DFT results

DFT (PBE) gives Ag2CeAs2(11-20) surface [P-3m1, No. 164] (8.7 Å thick film) an ionisation energy of 4.18 eV. Experiment gives SiO2 (amorphous) an ionisation energy of 9.4 eV. DFT (PBEsol) predicts that the (0001) surface of α-quartz SiO2 [P3221] (7.3 Å film) has an ionisation energy of 8.51 eV. HSE06 hybrid DFT gives CaCd2As2(11-20) surface [P-3m1, No. 164] (4.4 Å thick film) an ionisation energy of 5.01 eV. DFT (PBE) predicts that a (101)-cut slab of TiO2 (~10 Å thick, outermost O replaced by Se) has an ionisation energy of 6.34 eV. DFT-LDA predicts that a two-dimensional crystal of WSSe [R3m, No. 160] (4 layers thick) (remark: doubtful) has an ionisation energy of 3.58 eV. DFT (PBEsol) predicts that Ga3Sc2AlN6(10-10) surface [P31m, No. 157] (9.9 Å thick film) has an ionisation energy of 4.25 eV. DFT (PBE) predicts that the (11-20) surface of InGaAl2N4 [P3m1] (8.1 Å film) has an ionisation energy of 5.44 eV. PBEsol+D3(BJ) gives SnGe2(10-11) surface [P-3m1, No. 164] (3.4 Å thick hydrogen-passivated film) an ionisation energy of 4.81 eV. WC predicts that ordered InP0.5As0.5(11-20) surface [P3m1, No. 156] (8.6 Å thick film) has an ionisation energy of 5.19 eV. HSE06@PBE predicts that the (110) surface of pyrite-type ZnSe2 [Pa-3] (6.7 Å film) has an ionisation energy of 5.65 eV. DFT (PBEsol) predicts that the (001) surface of RuTe2 [Pa-3] (12.8 Å film) has an ionisation energy of 4.87 eV. DFT (PBE) predicts that In5GaP6(10-10) surface [P31m, No. 157] (12.5 Å thick film) has an ionisation energy of 5.21 eV. PBE+D3(BJ) gives ordered CdSe0.5Te0.5(11-20) surface [P3m1, No. 156] (9.1 Å thick film) an ionisation energy of 5.59 eV. PBE+D3(BJ) predicts that a two-dimensional crystal of InSe [R3m, No. 160] (1 ML) has an ionisation energy of 6.00 eV. In the lab, AlAs (F-43m) shows an ionisation energy of 6 eV. revTPSS gives AlAs(110) surface (22.3 Å thick film) an ionisation energy of 5.42 eV. As measured, CuInSe2 (I-42d) has an ionisation energy of 5.65 eV (single crystal, (011) face, photoelectron spectroscopy). r2SCAN meta-GGA gives chalcopyrite CuInSe2(110) surface (8.3 Å thick film) an ionisation energy of 5.15 eV.